Compound & Symmetry & Case & Theory & Remark & Result & lab value \\
\hline
trigonal TeSe & P3$_{2}$21, no. 154 & +1.6% biaxial strain parallel to (0001) & LDA & - & lowest q = 0 optical phonon frequency ν$_{opt}$ (minus sign if imaginary) 41.15 1/cm & - \\
SrCeO3 & P3m1 & +0.8% biaxial strain in the (0001) plane & PBE & without LO-TO splitting & ω$_{max}$(Γ) 496 1/cm & - \\
orthorhombic Ni$_{5}$Pt & Cmmm, no. 65 & alternating spin-up and spin-down (100) planes & PBEsol & doubtful: it includes the strain energy of another functional's geometry & energy with respect to the ferromagnetically initialized state 33.95 meV per Ni atom & - \\
trigonal Sn$_{7}$Si & P3m1, no. 156 & - & PET-OMAD-S (machine-learned potential) & - & shear modulus (VRH average) 18.94 GPa; E$_{VRH}$ 49.56 GPa; elastic stiffness constant C$_{11}$ 69.09 GPa; elastic stiffness constant C$_{12}$ 31.48 GPa; elastic stiffness constant C$_{13}$ 27.04 GPa; elastic stiffness constant C$_{33}$ 79.27 GPa & - \\
trigonal NbZrHfN$_{3}$ & P3m1, no. 156 & +1.5% biaxial strain parallel to (0001) & optB88-vdW & - & D(E) averaged from about 0.2 eV below to about 0.2 eV above E$_{F}$ 0.366 states/eV per atom & - \\
rhombohedral ZnMg$_{5}$O$_{6}$ & R3, no. 146 & - & PBE & - & theoretical direct band gap 2.820 eV & - \\
trigonal Nb$_{2}$TaN$_{3}$ & P$\bar{3}$m1, no. 164 & under 5 GPa & vdW-DF & - & D(E) averaged from about 0.2 eV below to about 0.2 eV above E$_{F}$ 0.448 states/eV per atom & - \\
monoclinic Mo$_{3}$WO$_{12}$ & Pm, no. 6 & - & rVV10 & - & reciprocal of the direction-averaged inverse hole effective mass 1.770 m₀ & - \\
GaTe & - & sheet, +3% uniaxial strain in its plane, at right angles to a shortest lattice vector & r2SCAN & - & reciprocal of the direction-averaged inverse hole effective mass 1.492 m₀; energy relative to the unstrained structure 5.877 meV per atom; uniaxial stress (tension positive) 1.814 N/m & - \\
AgAuTe & Cmcm & - & SevenNet-0 (machine-learned potential) & - & cell volume per atom 26.6 Å^3/atom & - \\
orthorhombic AlB$_{3}$N$_{3}$P & Imm2, no. 44 & under 3 GPa & GFN1-xTB (tight binding) & - & cell volume per atom 10.4 Å^3/atom & - \\
rhombohedral MgSb$_{2}$TiS$_{6}$ & R3, no. 146 & - & PBEsol & - & theoretical density 3.913 g/cm3; average nearest-neighbour interatomic distance 2.476 Å; lattice parameter along the a axis 6.604 Å; unit cell dimension c 17.12 Å; average distance from the Sb site to its 6 nearest neighbors 2.708 Å & - \\
monoclinic Mn$_{3}$RuO$_{8}$ & Pm, no. 6 & uniaxial strain ∥ [100]: +1.6% & MS2 & not the ground state & magnetic moment 0.75 μB per atom & - \\
trigonal Al$_{4}$Hf$_{8}$CN$_{3}$ & P$\bar{3}$m1, no. 164 & - & r2SCAN & - & cell volume per atom 15.8 Å^3/atom & - \\
orthorhombic HfTiPb$_{2}$O$_{6}$ & Pmm2, no. 25 & - & MACE-MPA-0 (machine-learned potential) & - & formation enthalpy -2.59 eV atom⁻¹ & - \\
A15 IrNb$_{3}$ & - & - & PBE & - & formation enthalpy -0.43 eV atom⁻¹ & - \\
paraelectric NbLiO$_{3}$ & - & -1.5% biaxial strain parallel to (0001) & rev-vdW-DF2 & - & cell volume per atom 10.7 Å^3/atom & unstrained NbLiO3 (R-3c): volume = 10.29 Å³/atom (diffraction) \\
D03 NiFe$_{3}$ & - & under 9 GPa & LDA & - & magnetic moment 2.04 μB per atom & - \\
trigonal Sn$_{2}$CuAu & P3m1, no. 156 & -1.2% biaxial strain parallel to (0001) & r2SCAN & - & cell volume per atom 20.4 Å^3/atom & - \\
monoclinic SiO$_{2}$ & Cm, no. 8 & - & MACE-MPA-0 (machine-learned potential) & - & cell volume per atom 19.3 Å^3/atom & volume = 18.43 Å³/atom (298 K, diffraction) \\
LuSiGeNbO8 & I-4m2 & at 2 GPa & PBE & - & lattice parameter along the a axis 6.714 Å; unit cell dimension c 6.110 Å; theoretical density 5.987 g/cm3; average nearest-neighbour interatomic distance 1.771 Å; shortest Si–neighbor distance in the first coordination shell 1.638 Å; largest Si–ligand distance in the first coordination shell 1.638 Å & - \\
orthorhombic TaScMg$_{2}$ & Pmm2, no. 25 & +2% biaxial strain parallel to (001) & PBEsol & - & cell volume per atom 20.6 Å^3/atom & - \\
PbBr2 & Pnma & +1% uniaxial strain along [100] & rev-vdW-DF2 & - & energy relative to the unstrained structure 0.217 meV per atom; longitudinal stress in uniaxial tension (+) or compression (−) 0.204 GPa & - \\
orthorhombic Pt$_{4}$GeSi$_{3}$ & Cmc2$_{1}$, no. 36 & - & PBE & - & cell volume per atom 15.8 Å^3/atom & - \\